With GFN1-xTB (tight binding), we obtain for CuPt-ordered GaAlAs2 (space group R3m) (at 0.5 GPa) (remark: without LO-TO splitting) a top zone-centre optical mode of 327 cm^-1.
With SevenNet-l3i5 (machine-learned potential), we obtain for Nb4BPS2 (space group P-3m1) a formation enthalpy of -0.85 eV per atom.
Calculations on Sr₂PbNbO₆ (space group P4/mmm) with DFT-PBE yield a V/N of 15.2 Å^3/atom.
With DFT-r2SCAN, we obtain for a two-dimensional crystal of indium monosulfide (uniaxially strained by -2.4% along a shortest lattice vector) an EA of 4.22 eV.
Calculations on gallium phosphide (space group R-3m) (biaxially strained by +1% in the (11-20) plane) with AM05 yield a V/N of 21.0 Å^3/atom. As measured, unstrained GaP (F-43m) has a volume of 20.24 Å³/atom (diffraction).
With DFT-r2SCAN, we obtain for TiPN₃ (space group Amm2) a Debye temperature from elastic wave velocities of 642.1 K.
With DFT-PBEsol, we obtain for YMn₃Nb₃Ge₆ (space group P6mm) (+1.6% biaxial strain parallel to (0001), zero out-of-plane strain) a density of states within about 0.4 eV of the Fermi energy of 0.520 states/eV per atom, a spin polarisation of the electronic states near the Fermi level of 7.78 %, a highest spin moment of any atom of 2.095 Bohr magnetons, an elastic strain energy of 8.312 meV atom⁻¹ and an average in-plane stress (tensile positive) of 4.956 GPa.
With DFT-r2SCAN, we obtain for CdMnZnTe₃ (space group Imm2) a highest spin moment of any atom of 4.277 Bohr magnetons.